Simulation summary

| compound | space group | case | theory | result | lab value |
|---|---|---|---|---|---|
| monoclinic LaTaO4 | P2_1/c | - | HSE06 | calculated direct band gap 5.099 eV | - |
| tetragonal InGa2BP4 | P-4m2 | - | WC | calculated direct band gap 0.413 eV | - |
| InAlCl6 | C2 | - | RS-DDH | calculated direct band gap 6.647 eV | - |
| orpiment (As2S3) | P2_1/c | -3.6% axial strain in the [001] direction | evGW0@r2SCAN | calculated direct band gap 3.216 eV | unstrained As2S3 (phase not stated): smallest direct gap = 2.8 eV (single crystal, absorption) |
| monoclinic Cd2HgS2Te | Cm | at a pressure of 3 GPa | HSE06 | calculated direct band gap 1.027 eV | - |
| RbYS2 | R-3m | +1.2% shear strain between [11-20] and [0001] | GLLB-SC | calculated direct band gap 5.150 eV | - |
| TiO2(B) | - | +1% axial strain in the [100] direction | r2SCAN | calculated direct band gap 3.374 eV | unstrained TiO2 (anatase, I41/amd): smallest direct gap = 3.5 eV |
| trigonal GaAl6BN8 | P3m1 | - | HSE06 | calculated direct band gap 4.915 eV; harmonic mean of the directional hole effective masses 0.726 m₀ | - |
| trigonal Cu2C2N2SeS | P3m1 | - | PBEsol+D3(BJ) | calculated direct band gap 1.941 eV | - |
| rhombohedral Pb5Zn2Se2Te5 | R3m | in the unit cell of Pb5Cd2Se2Te5 | BEEF-vdW | calculated direct band gap 0.605 eV | - |
| LiLu2NbO6 | P21/c | - | DSH | calculated direct band gap 6.624 eV | - |
| XeC2O4F2 | C2/m | at 1.5 GPa | HSE06+D3(BJ) | calculated direct band gap 5.398 eV | - |
| C10H8Br2Cl2P2Pt | P-1 | - | r2SCAN | calculated direct band gap 2.195 eV | - |
| coesite (SiO2) | - | - | mBJ | calculated direct band gap 8.248 eV | SiO2 (P42/mnm): optical gap = 8.75 eV (single crystal, 290 K, optical absorption threshold) |
| Ge3Si | P21/m | -2% biaxial strain in the (001) plane | MS2 | calculated direct band gap 0.195 eV | - |
| monoclinic Sn2Ge2SeTe3 | Cm | - | PBEsol+SOC | calculated direct band gap 0.334 eV | - |